| formula | symmetry | system | method | remark | electron affinity χ [eV] | experiment |
|---|---|---|---|---|---|---|
| Al5NAs4 | Cm | (010) surface, 7.7 Å film | DFT (r2SCAN) | - | 3.9 | - |
| orthorhombic Cd4ZnS4Te(010) surface | No. 44 | 8.3 Å thick film | DFT-LDA | - | 4.4 | - |
| rhombohedral CdBr2 | No. 166 | freestanding sheet, 1L | HSE06+D3 | - | 3.6 | - |
| monoclinic LuH2O2Cl(010) surface | No. 11 | 5.2 Å thick film | hybrid DFT (HSE06) | - | 2.5 | - |
| BeZn4S3Te2 | R3m | (11-20) surface, 7.9 Å film | DFT (PBEsol) | - | 3.4 | - |
| CuGa2AsTe2 | - | thin (100)-oriented layer, ~10 Å thick, indexed on the ordered crystal's axes, outermost As replaced by P | DFT (r2SCAN) | - | 4.0 | - |
| Mg2Zn3S2Te3 | R3m | (11-20) surface, 8.4 Å film | DFT (r2SCAN) | - | 3.2 | - |
| hexagonal MoTe2 | No. 187 | freestanding sheet, layer count 4 | rVV10 | - | 4.1 | MoTe2 (P63/mmc): electron affinity = 4.14 eV (film, 5.6 nm, UPS valence edge combined with the Tauc gap) |
| rhombohedral Pb2CdSnSe4(11-20) surface | No. 160 | 4.2 Å thick film | DFT (PBEsol) | - | 3.5 | - |
| trigonal GaAlPAs(11-20) surface | No. 156 | 7.8 Å thick film | DFT (r2SCAN) | - | 3.8 | - |
| Ba2CN2I2 | C2/m | (010) surface, 11.9 Å film | hybrid DFT (HSE06) | - | 1.5 | - |
| monoclinic CsMgInAs2(010) surface | No. 12 | 4.4 Å thick film | DFT (r2SCAN) | - | 2.6 | - |
| triclinic PdSe6I2 | No. 2 | freestanding sheet, layer count 2 | r2SCAN+D3(BJ) | - | 4.7 | - |
| monoclinic Nb2O3(100) surface | No. 15 | 8.2 Å thick film | HISS+SOC | doubtful | 4.4 | - |
| InTaOBr4 | C2 | sheet, 2 layers | hybrid DFT (HSE06) | - | 5.0 | - |
| K2CuNbS4 | Fddd | (100) surface, 5.5 Å film | hybrid DFT (HSE06) | - | 3.2 | - |
| orthorhombic ZnTiO3(010) surface | No. 36 | 13.7 Å thick film | r2SCAN+rVV10 | - | 3.8 | - |
| monoclinic USeO5 | No. 11 | freestanding sheet, 1L | r2SCAN+D3(BJ)-ATM | - | 5.1 | - |
| cubic CdO(111) surface | No. 223 | 3.6 Å thick film | DFT (PBEsol) | - | 4.3 | - |
| tetragonal TiVO4(100) surface | No. 109 | 9.7 Å thick film | HISS | doubtful | 5.0 | - |
| rhombohedral KLi2AsBr6(11-20) surface | No. 148 | 13.4 Å thick film | HSEsol | - | 3.8 | - |
| trigonal Mg2SeI2 | No. 164 | freestanding sheet, 1L | r2SCAN+D3(BJ) | - | 3.2 | - |
| tetragonal Cs2CaCl2I2(100) surface | No. 139 | 5.4 Å thick film | r2SCAN+D4 | - | 1.1 | - |
| InAlCl6 | - | freestanding sheet | DFT (PBEsol) | - | 4.0 | - |